yavapaiite-type SrGeP2O8 in C2/m, -1% uniaxial strain parallel to [010] by DFT-LDA -> theoretical min. direct gap 4.355 eV
tetragonal MgZn2O3 in I4/mmm, +2.25% equibiaxial strain in (001) by HSE06 hybrid DFT -> theoretical min. direct gap 4.232 eV; vs measured: MgZn2O3 (alloy, P63mc): band gap 3.99 eV (film, optical transmission)
trigonal SP2O6F2 in P-3 by HSE06+D3 -> theoretical min. direct gap 4.827 eV
Sr2ScO3Cl in P4/nmm by r²SCANh -> theoretical min. direct gap 5.692 eV
BeZnSe2 in I-42d, on the lattice of BeCdSe2 by mBJ -> theoretical min. direct gap 3.132 eV
tetragonal Mg2ZnO3 in I4/mmm, -1.6% uniaxial strain parallel to [001] by HSEsol -> theoretical min. direct gap 5.173 eV
orthorhombic BaSrCdF6 in Imm2 by GW (G₀W₀@r²SCAN) -> theoretical min. direct gap 8.069 eV
NaLa2TaO6 in P21/c, +2% uniaxial strain along [100] by HSE06 hybrid DFT -> theoretical min. direct gap 5.846 eV
tetragonal InAlP2 in P-4m2, -1.5% equibiaxial strain in (100) by GW (G₀W₀@HSE06) -> theoretical min. direct gap 2.227 eV; vs measured: In0.5Al0.5P (zincblende random alloy, F-43m): smallest direct gap 2.6 eV (film, low-temperature optical absorption)
rhombohedral LaRhF6 in R-3 by PBEsol+SOC -> theoretical min. direct gap 1.885 eV
InAl2N3 in P-3m1, at 3 GPa by HSE06 hybrid DFT -> theoretical min. direct gap 4.345 eV
LiSbTe2 in R-3m by evGW0@PBEsol -> theoretical min. direct gap 1.212 eV